Crystal  Symmetry  System  expt.  Functional  Remark  Calculated E_gap [eV]
Zn2Cd2MgSe5  R3m, no. 160  on the lattice of MgCd2Zn2S5  -  r2SCAN+D3(BJ)  -  1.85
ZrSiC2  P3m1, no. 156  +2.4% biaxial strain in the (0001) plane  -  GW (G₀W₀@r2SCAN)  -  1.47
H4SnP2F2  C2/m  -3% biaxial strain in the (001) plane  -  HSE06+D3(BJ)  -  2.37
ZnBeSe2  Pna2_1, no. 33  at 3 GPa  -  TASK  -  4.19
Sn2HfS6  R-3, no. 148  at 2 GPa  -  HSE06+D3(BJ)  -  1.20
LaInSi2  P-3m1  -4.5% biaxial strain in the (11-20) plane  -  SCAN+rVV10  -  0.00
VTiC  P4/nmm, no. 129  on the lattice of TiVN  -  SOGGA  -  0.00
Mo3C2  R-3c, no. 167  -  Mo3C2 (phase not stated): band gap = 0 eV (metallic, no gap)  DFT (PBEsol)  -  0.00
Co2AsPO8  P-1, no. 2  -  -  r2SCAN+rVV10  -  1.94
ordered In0.8Al0.2Sb  I-4m2, no. 119  -  -  AM05  -  0.00
Fr2MoOI5  I4mm  -  -  r2SCANh  not the ground state  1.66
Mo6RuAlC4  P-6m2  on the lattice of Ti6RuAlC4  -  LAK  -  0.00
CuSr2O3  Immm, no. 71  +2% biaxial strain in the (010) plane  unstrained CuSr2O3 (single-chain cuprate, Immm): band gap = 1.5 eV  PBEsol+DMFT  -  0.00
Cu5Cr  Cmmm, no. 65  -  -  optB88-vdW  not the ground state  0.00
Zr3Ba4O10  I4/mmm, no. 139  -  -  HISS  -  5.56
YLaO3  P2_1/m, no. 11  on the lattice of LaScO3  -  DFT (r2SCAN)  -  3.72